Calculated properties

* monoclinic ordered InP0.2As0.4Sb0.4 (Cm): PET-OMat-S (machine-learned potential) bulk elastic modulus 44 GPa
* monoclinic ordered Ga0.25Sc0.5Al0.25N (P2/m): r²SCAN bulk elastic modulus 232 GPa
* rhombohedral ordered CuGa0.25Al1.75 (R3m): MACE-MPA-0 (machine-learned potential) bulk elastic modulus 96 GPa
* orthorhombic ordered Mg0.375Hg0.375Zn0.25Se (Cmm2), in the Cd3Hg3Zn2Se8 lattice: r²SCAN bulk elastic modulus 45 GPa
* orthorhombic NaOH (Pbcm): PBEsol bulk elastic modulus 40 GPa
* monoclinic ordered Sn0.5Ge0.5Si2N4 (Pm): PET-OMAD-S (machine-learned potential) bulk elastic modulus 170 GPa
* ScNbS4 (I-4): PBEsol bulk elastic modulus 10 GPa
* RbO4I (F-43m): MACE-MPA-0 (machine-learned potential) bulk elastic modulus 12 GPa
* cubic Ba2ZrSnO6 (Fm-3m): PBEsol bulk elastic modulus 159 GPa
* orthorhombic KBiHf2O6 (Amm2): SevenNet-0 (machine-learned potential) bulk elastic modulus 133 GPa
* Mn2CrCo (Pmm2): MEAM (force field) bulk elastic modulus 164 GPa
* orthorhombic Li2AuP (Cmcm): PBE+D3(BJ) (remark: doubtful: the cell is unstable against strain in DFT) bulk elastic modulus 48 GPa
* CdHgSe2 (P-4m2): Stillinger-Weber (force field) bulk elastic modulus 53 GPa
* cubic Pd3Fe (Pm-3m), in the Co3Fe lattice: EAM (force field) bulk elastic modulus 473 GPa [measured: Pd3Fe (atomically ordered cubic (Cu3Au type), Pm-3m): bulk modulus = 183 GPa (high-pressure powder neutron diffraction)]
* cubic InAlO3 (Pm-3m): PBE bulk elastic modulus 180 GPa
* monoclinic Ga2NbSbO8 (Cm): PBEsol bulk elastic modulus 172 GPa
* A-type La2O3: PET-OMat-S (machine-learned potential) bulk elastic modulus 113 GPa [measured: bulk modulus = 113 GPa (powder, high-pressure equation of state)]
* trigonal ordered Cd0.5Zn0.5S (P3m1): PBE+D3(BJ) bulk elastic modulus 69 GPa
* orthorhombic PdCuSn2 (Pnnm): SevenNet-0 (machine-learned potential) bulk elastic modulus 98 GPa
* GaInAlN3 (P4mm): PET-OMat-S (machine-learned potential) bulk elastic modulus 166 GPa
* monoclinic Ta2NbMoP4 (Pm): PET-OMat-S (machine-learned potential) bulk elastic modulus 170 GPa
* YSc2GaN4 (R-3m), on the lattice of YSc2InN4: PBEsol bulk elastic modulus 147 GPa
* rhombohedral ordered AlP0.5As0.5 (R3m): SevenNet-l3i5 (machine-learned potential) bulk elastic modulus 77 GPa
* orthorhombic AlGa2N3 (Imm2), 8 GPa: r²SCAN bulk elastic modulus 232 GPa